{"compound": "Y₃ScIn₄", "space_group": "P4/mmm", "system": "(110) surface plane, slab thickness = 5.1 Å", "method": "HSE06", "density of electronic states g(E) within roughly 0.2 eV on either side of the Fermi level [states/eV per atom]": 0.903}
{"compound": "CuMnTe₂", "space_group": "P-4m2", "method": "r2SCAN", "density of electronic states g(E) within roughly 0.4 eV on either side of the Fermi level [states/eV per atom]": 0.454, "spin polarization around the Fermi energy [%]": 64.78, "largest single-site spin moment (m_max) [μB]": 4.301}
{"compound": "Ag5In4", "space_group": "P-1", "method": "r2SCAN", "computed band gap [eV]": 0.0}
{"compound": "zirconium germanate", "space_group": "I4₁/a", "system": "Bi_Zr defect, site fraction 1/8", "method": "PBEsol", "computed largest Eg near the Fermi energy [eV]": 2.808, "computed occupied-unoccupied gap [eV]": 0.000}
{"compound": "Zr₃Fe", "space_group": "P4/mmm", "system": "Co_Fe defect, site fraction 1/8", "method": "PBEsol", "unit cell dimension a [Å]": 3.192, "cell length c [Å]": 7.332, "⟨d⟩ from the doped site to its 8 NNs [Å]": 2.735, "change in cell volume per atom [%]": 0.117}
{"compound": "CdZn3Se2Te2", "space_group": "P3m1", "method": "Stillinger-Weber (force field)", "softest optical mode frequency at q = 0 (negative if unstable) [cm^-1]": 44.38}
{"compound": "V9Mo2", "space_group": "C2/m", "system": "(110) surface, 4.0 Å film", "method": "r²SCAN+SOC", "computed band gap [eV]": 0.0}
{"compound": "WIr", "space_group": "P4/mmm", "system": "(110) surface, 9.7 Å film", "method": "LDA", "density of electronic states g(E) within roughly 0.2 eV on either side of the Fermi level [states/eV per atom]": 0.861}
{"compound": "WInO₄", "space_group": "Cmmm", "system": "In_W⁰ defect, 24-atom supercell", "method": "r2SCAN", "average nearest-neighbor outward relaxation at the defect site [Å]": 0.158, "displacement d_max of the most displaced host atom [Å]": 0.248}
{"compound": "SrIrIn₂", "space_group": "Cmcm", "system": "(001) surface plane, slab thickness = 4.0 Å", "method": "HSE06", "remark": "doubtful: it includes the strain energy of another functional's geometry", "surface energy σ [J/m^2]": 0.9}
{"compound": "TaNbMoMn", "space_group": "P4mm", "method": "PBEsol", "C13 [GPa]": 148.2, "C33 [GPa]": 422.7, "C44 [GPa]": 64.35, "Voigt-Reuss-Hill Poisson ratio ν_VRH": 0.337, "longitudinal sound velocity vl (polycrystalline) [km s⁻¹]": 5.536, "polycrystalline transverse sound velocity [km s⁻¹]": 2.747}
{"compound": "Ru2NiAl2", "space_group": "I4mm", "system": "(110) surface, 4.2 Å film", "method": "PBEsol", "surface energy σ [J/m^2]": 2.3}
{"compound": "TaMo₄N₅", "space_group": "Amm2", "method": "r2SCAN", "density of electronic states g(E) within roughly 0.4 eV on either side of the Fermi level [states/eV per atom]": 0.492}
{"compound": "HfVS2Se2", "space_group": "Pm", "system": "sheet, 1 layer", "method": "r²SCAN+D3(BJ)", "remark": "doubtful", "work function Φ [eV]": 6.0}
{"compound": "Zr₂S₃Se", "space_group": "C2/m", "method": "rVV10", "directional harmonic mean hole mass ⟨1/mh*⟩⁻¹ [mₑ]": 0.334, "arithmetic mean of the Voigt and Reuss shear moduli [GPa]": 15.53, "Young's modulus E in the Hill approximation [GPa]": 40.66, "Voigt-Reuss-Hill Poisson ratio ν_VRH": 0.309}
{"compound": "Lu₂ZrO₅", "space_group": "Cmcm", "system": "(001) surface plane, slab thickness = 10.7 Å", "method": "HSE06", "ionization potential [eV]": 5.6}
{"compound": "LiC12", "space_group": "P6/mmm", "system": "sheet, 2 layers", "method": "r²SCAN+D3(BJ)", "cleaving energy [J/m^2]": 0.4}
{"compound": "LuFe₄Al₈", "space_group": "I4/mmm", "method": "HSE06", "density of electronic states g(E) within roughly 0.4 eV on either side of the Fermi level [states/eV per atom]": 0.320, "spin polarization around the Fermi energy [%]": -27.94, "largest single-site spin moment (m_max) [μB]": 2.590, "measured": "ordered moment = 1.3 μB (for Fe)"}
{"compound": "DyCuSb₂", "space_group": "P4/nmm", "method": "SevenNet-l3i5 (machine-learned potential)", "softest optical mode frequency at q = 0 (negative if unstable) [cm^-1]": 43.83}
{"compound": "CaGeSeO₆", "space_group": "P312", "method": "PBEsol", "remark": "without LO-TO splitting", "highest phonon wavenumber at q = 0 (without LO–TO splitting) [cm^-1]": 712}
{"compound": "Hf₅Co₂Au", "space_group": "I4/mcm", "system": "Au_Co⁰ defect, pure-element reservoirs, 32-atom supercell", "method": "HSE06", "remark": "doubtful: it includes the strain energy of another functional's geometry", "formation energy [eV]": -0.6}
{"compound": "Mg2Zn5STe6", "space_group": "R3m", "system": "neutral Te vacancy (site 1 of 6), 42-atom cell, from the pure elements", "method": "r²SCAN+rVV10", "remark": "doubtful: it includes the strain energy of another functional's geometry", "formation energy [eV]": 3.2}
{"compound": "Hf2TiS2Se4", "space_group": "P-3m1", "system": "neutral Ti-on-Hf antisite, 36-atom cell", "method": "HSE06+D3(BJ)", "remark": "doubtful: the average over energy may be far from the value at the Fermi level itself, and can even change the other way", "density of electronic states g(E) within roughly 0.4 eV on either side of the Fermi level [states/eV per atom]": 0.087}
{"compound": "Hf₂ZrSiC₄", "space_group": "P3m1", "system": "v_Hf⁰ defect (site 2 of 2), 32-atom supercell", "method": "HSE06", "computed largest Eg near the Fermi energy [eV]": 0.728, "computed occupied-unoccupied gap [eV]": 0.362}
{"compound": "Y2Sc5InN8", "space_group": "R3m", "system": "neutral Y vacancy (site 2 of 2), 48-atom cell", "method": "HSE06", "remark": "doubtful: the moment doesn't fit the electron count, so bands are partly filled on this k-mesh", "computed largest Eg near the Fermi energy [eV]": 1.292, "computed occupied-unoccupied gap [eV]": 0.000, "M_tot per cell [μB]": 2, "largest single-site spin moment (m_max) [μB]": 0.462}
{"compound": "BaScTe3", "space_group": "P-1", "method": "r2SCAN", "computed largest Eg near the Fermi energy [eV]": 1.127, "computed occupied-unoccupied gap [eV]": 1.127}
{"compound": "chalcopyrite silver indium telluride", "system": "I_Te defect, site fraction 1/16", "method": "r²SCAN+SOC", "remark": "doubtful: it includes the strain energy of another functional's geometry", "ΔE_sub [eV]": 0.6}
{"compound": "ScRhPtSn", "space_group": "I-4m2", "system": "(100) surface plane, slab thickness = 4.2 Å", "method": "HSE06", "work function Φ [eV]": 3.5}
{"compound": "BeCu2Cl4", "space_group": "I-42m", "system": "neutral Be-on-Cu antisite, 35-atom cell", "method": "PBEsol", "computed largest Eg near the Fermi energy [eV]": 2.036, "computed occupied-unoccupied gap [eV]": 0.000}
{"compound": "magnesium selenite", "space_group": "Pnma", "system": "(100) surface plane, slab thickness = 5.9 Å", "method": "r2SCAN", "surface energy σ [J/m^2]": 0.6}
{"compound": "SrPtCuAl5", "space_group": "Imm2", "system": "(010) surface, 18.2 Å film", "method": "rev-vdW-DF2", "work function Φ [eV]": 4.0}
{"compound": "InAlN2", "space_group": "Pmn21", "system": "neutral N vacancy (site 3 of 4), 32-atom cell, from the pure elements", "method": "r2SCAN", "formation energy [eV]": 4.6}